AM05 run on La2SiO5 (space group C2/c), +3% biaxial strain in the (001) plane, other dimensions held (remark: doubtful) finished: hole mass (harmonic mean over directions) = 3.382 m_e
AM05 run on Sn4ZnSe2Te3 (space group R3m) (remark: doubtful: the gap is so narrow that the bands may be inverted) finished: hole mass (harmonic mean over directions) = 0.358 m_e
LDA run on In3GaSe4 (space group P3m1), under uniaxial strain of -1.6% in the [11-20] direction finished: hole mass (harmonic mean over directions) = 0.119 m_e
PBEsol run on BaCu2O2 (space group I4_1/amd), under uniaxial strain of +1% in the [100] direction finished: hole mass (harmonic mean over directions) = 0.843 m_e, energy relative to the unstrained cell = 0.288 meV/atom, uniaxial stress, positive in tension = 0.731 GPa
vdW-DF-C09 run on Sr3SiSe (space group Imma) (remark: doubtful: the gap is so narrow that the bands may be inverted) finished: hole mass (harmonic mean over directions) = 0.969 m_e
TASK run on Ag3BrI2 (space group Imm2) finished: hole mass (harmonic mean over directions) = 0.582 m_e
PBEsol run on PbSbSe2I (space group C2/m), under 3 GPa finished: hole mass (harmonic mean over directions) = 0.429 m_e
PBEsol run on BaCu2TiS4 (space group I222) finished: hole mass (harmonic mean over directions) = 0.412 m_e
LDA run on CuAu-ordered copper gallium sulfide finished: hole mass (harmonic mean over directions) = 0.303 m_e; vs lab value: CuGaS2 (I-42d): hole mass 0.69 m_e (single crystal, Hall-effect analysis)
LDA run on C16H11IO (space group P1) finished: hole mass (harmonic mean over directions) = 2.292 m_e
PBEsol run on Mg2ZnO3 (space group I4/mmm) finished: hole mass (harmonic mean over directions) = 0.833 m_e
PBEsol run on GaAl4AsSb4 (space group Imm2), under 3 GPa finished: hole mass (harmonic mean over directions) = 0.173 m_e